1. Al₄P₂AsSb (I4̄): GGA-PBEsol (remark: doubtful) static dielectric constant 11.8
2. Cu₂CdSiS₄ (Pmn2₁), 2.5 GPa: r²SCAN lattice constant a 7.541 Å, lattice constant b 6.366 Å, lattice constant c 6.188 Å, density 4.425 g/cm³, mean distance to the nearest neighbour 2.213 Å, shortest distance from Cd to its first shell of neighbours 2.517 Å [measured: Cu2CdSiS4 (Pmn21): a = 7.6, b = 6.48, c = 6.25 Å (diffraction, on the paper's own axes); Cu2CdSiS4 (wurtz-stannite, Pmn21) at ambient pressure: density = 4.258 g/cm³ (300 K, X-ray)]